{"formula": "orthorhombic CuS", "sg": "Cmcm", "case": "electrons", "xc": "HSE06 with spin–orbit coupling", "Seebeck coefficient at 300 K (doping 1e+18 per cm³) [μV/K]": 5, "Seebeck coefficient at 300 K (doping 1e+19 per cm³) [μV/K]": 5, "Seebeck coefficient at 300 K (doping 1e+20 per cm³) [μV/K]": 5, "Seebeck coefficient at 300 K (doping 1e+21 per cm³) [μV/K]": 7}
{"formula": "InGaAlSb₃", "sg": "Imm2, No. 44", "case": "electrons", "xc": "HSE06 with spin–orbit coupling", "Seebeck coefficient at 900 K (doping 1e+18 per cm³) [μV/K]": -493, "Seebeck coefficient at 900 K (doping 1e+19 per cm³) [μV/K]": -335, "Seebeck coefficient at 900 K (doping 1e+20 per cm³) [μV/K]": -193}
{"formula": "TiRhBi", "sg": "F-43m", "case": "electrons", "xc": "r2SCAN with spin–orbit coupling", "remark": "The undoped crystal's own electrons and holes change the coefficient by 10 μV/K or more up to 10¹⁸ per cm³ at 600 K and up to 10¹⁹ at 900 K, and the second set's often at heavier doping and lower temperature too. Those values, of which some even have their sign reversed, hang on the gap, and on giving electrons and holes the same relaxation time", "Seebeck coefficient at 900 K (doping 1e+18 per cm³) [μV/K]": 166, "Seebeck coefficient at 900 K (doping 1e+19 per cm³) [μV/K]": -390, "Seebeck coefficient at 900 K (doping 1e+20 per cm³) [μV/K]": -485, "Seebeck coefficient at 900 K (doping 1e+21 per cm³) [μV/K]": -296}
{"formula": "BaIn₂P₂", "sg": "P2₁/m, No. 11", "xc": "r2SCAN+rVV10", "volume [Å³/atom]": 27.2, "observed": "volume = 26.92 Å³/atom (90 K, diffraction)"}
{"formula": "brownmillerite C2A", "xc": "r²SCAN", "largest longitudinal e [C/m²]": 0.50, "largest longitudinal d [pC/N]": 2.8, "largest shear d [pC/N]": 5.8, "size of hydrostatic d [pC/N]": 0.9, "largest longitudinal g [mV m/N]": 26.8, "largest thickness coupling k2 [%]": 0.9}
{"formula": "ZrOS (zirconium oxide sulfide)", "sg": "P2₁3, No. 198", "xc": "r²SCAN", "rms displacement along one axis at 0 K (Zr) [Å]": 0.034, "rms displacement along one axis at 0 K (O) [Å]": 0.054, "rms displacement along one axis at 0 K (S) [Å]": 0.047}
{"formula": "Ag₂SeO₃ (silver(I) selenite)", "sg": "P2₁/c, No. 14", "case": "holes", "xc": "r2SCAN with spin–orbit coupling", "Seebeck coefficient at 300 K (doping 1e+18 per cm³) [μV/K]": 744, "Seebeck coefficient at 300 K (doping 1e+19 per cm³) [μV/K]": 546, "Seebeck coefficient at 300 K (doping 1e+20 per cm³) [μV/K]": 348, "Seebeck coefficient at 300 K (doping 1e+21 per cm³) [μV/K]": 156}
{"formula": "K₄SiO₄ (tetrapotassium orthosilicate)", "sg": "P2₁/c, No. 14", "case": "electrons", "xc": "HSE06 with spin–orbit coupling", "Seebeck coefficient at 900 K (doping 1e+18 per cm³) [μV/K]": -545, "Seebeck coefficient at 900 K (doping 1e+19 per cm³) [μV/K]": -349, "Seebeck coefficient at 900 K (doping 1e+20 per cm³) [μV/K]": -165}
{"formula": "CuMgInTe₃", "sg": "Cm, No. 8", "case": "electrons", "xc": "r2SCAN with spin–orbit coupling", "remark": "The undoped crystal's own electrons and holes change the coefficient by 10 μV/K or more up to 10¹⁸ per cm³ at 900 K, and the second set's often at heavier doping and lower temperature too. Those values hang on the gap, and on giving electrons and holes the same relaxation time. r2SCAN usually makes a gap too narrow. HSE06 gives these bands a gap of 1.24 eV", "Seebeck coefficient at 600 K (doping 1e+18 per cm³) [μV/K]": -426, "Seebeck coefficient at 600 K (doping 1e+19 per cm³) [μV/K]": -255, "Seebeck coefficient at 600 K (doping 1e+20 per cm³) [μV/K]": -132, "Seebeck coefficient at 600 K (doping 1e+21 per cm³) [μV/K]": -53}
{"formula": "PtP₂S₆", "sg": "C2, No. 5", "xc": "r2SCAN+rVV10", "isochoric specific heat at 298 K [J/(g K)]": 0.417}
{"formula": "MgV(CO3)2", "sg": "R-3", "case": "at 300 K", "xc": "r2SCAN+U", "frequency below which heat is carried (50%) [cm-1]": 135, "frequency below which heat is carried (90%) [cm-1]": 254}
{"formula": "Cd₂P₃Cl", "sg": "C2/c, No. 15", "case": "holes", "xc": "HSE06 with spin–orbit coupling", "Seebeck coefficient at 600 K (doping 1e+18 per cm³) [μV/K]": 583, "Seebeck coefficient at 600 K (doping 1e+19 per cm³) [μV/K]": 387, "Seebeck coefficient at 600 K (doping 1e+20 per cm³) [μV/K]": 204, "Seebeck coefficient at 600 K (doping 1e+21 per cm³) [μV/K]": 81}
{"formula": "InGaO₃ II", "case": "electrons", "xc": "HSE06 with spin–orbit coupling", "highest power factor over relaxation time (300 K) [×10¹⁰ W/(m K² s)]": 2.0, "highest power factor over relaxation time (600 K) [×10¹⁰ W/(m K² s)]": 5.6, "highest power factor over relaxation time (900 K) [×10¹⁰ W/(m K² s)]": 10}
{"formula": "Ruddlesden-Popper Ba2SnO4", "sg": "I4/mmm", "case": "holes", "xc": "r2SCAN with spin–orbit coupling", "Seebeck coefficient at 600 K (doping 1e+18 per cm³) [μV/K]": 806, "Seebeck coefficient at 600 K (doping 1e+19 per cm³) [μV/K]": 608, "Seebeck coefficient at 600 K (doping 1e+20 per cm³) [μV/K]": 410, "Seebeck coefficient at 600 K (doping 1e+21 per cm³) [μV/K]": 215}
{"formula": "Cd₄BeSe₅", "sg": "I4̄, No. 82", "xc": "r2SCAN+rVV10 and r2SCAN", "elastic constant (C11) [GPa]": 78.9, "elastic constant (C12) [GPa]": 44.5, "elastic constant (C13) [GPa]": 51.0, "elastic constant (C33) [GPa]": 76.4, "elastic constant (C44) [GPa]": 27.1, "elastic constant (C66) [GPa]": 21.7}
{"formula": "Cu2InBS4", "sg": "I-4", "case": "holes", "xc": "HSE06 with spin–orbit coupling", "Seebeck coefficient at 300 K (doping 1e+18 per cm³) [μV/K]": 716, "Seebeck coefficient at 300 K (doping 1e+19 per cm³) [μV/K]": 517, "Seebeck coefficient at 300 K (doping 1e+20 per cm³) [μV/K]": 321, "Seebeck coefficient at 300 K (doping 1e+21 per cm³) [μV/K]": 137}
{"formula": "CsGdCdTe₃", "sg": "Cmcm, No. 63", "case": "300 K", "xc": "r2SCAN+rVV10", "frequency below which heat is carried in 100 nm grains (50%) [cm-1]": 33, "frequency below which heat is carried in 100 nm grains (90%) [cm-1]": 80}
{"formula": "Sr4Mn3O8Cl2", "sg": "I4/mmm", "case": "at 300 K", "xc": "r2SCAN+U+rVV10", "lattice thermal conductivity within one 100 nm grain (a) [W/(m K)]": 5.7, "lattice thermal conductivity within one 100 nm grain (b) [W/(m K)]": 5.7, "lattice thermal conductivity within one 100 nm grain (c) [W/(m K)]": 1.3}
{"formula": "A15 Nb₃Sb", "xc": "r²SCAN", "resistivity rise at 300 K [% per K]": 0.37, "resistivity at 77 K [μΩ cm]": 8.9, "resistivity of 8nm wire along best of three axes at 300 K [μΩ cm]": 97, "current weighted mean free path at 300 K [nm]": 5.1, "Drude lifetime at 300 K [fs]": 13, "electronic thermal conductivity by Wiedemann Franz at 300 K [W/(m K)]": 11}
{"formula": "Ca₂MgPd₂", "sg": "Immm, No. 71", "xc": "r²SCAN", "phonon energy below which half of the resistivity at 77 K lies [meV]": 11}
{"formula": "Nb₄GaSnC₂", "sg": "P6̄m2, No. 187", "xc": "r²SCAN", "superconducting temperature at other mu star (0.10) [K]": 5.4, "superconducting temperature at other mu star (0.16) [K]": 2.3}
{"formula": "PrRh₃C", "sg": "Pm3̄m, No. 221", "xc": "HSE", "undoped conductivity over relaxation time (300 K) [×10¹⁸ per Ω m s]": 170, "undoped conductivity over relaxation time (600 K) [×10¹⁸ per Ω m s]": 170, "undoped conductivity over relaxation time (900 K) [×10¹⁸ per Ω m s]": 170}
{"formula": "YBiTe₃", "sg": "R3m, No. 160", "xc": "r2SCAN+rVV10 and r2SCAN", "strongest infrared line [cm-1]": 144, "strongest infrared line's intensity [km/mol]": 527, "total infrared intensity [km/mol]": 1434, "highest polar longitudinal frequency [cm-1]": 194}
{"formula": "MnGe₂Se₄", "sg": "R3̄m, No. 166", "xc": "r2SCAN+rVV10", "net magnetic moment [μB/atom]": 0.00}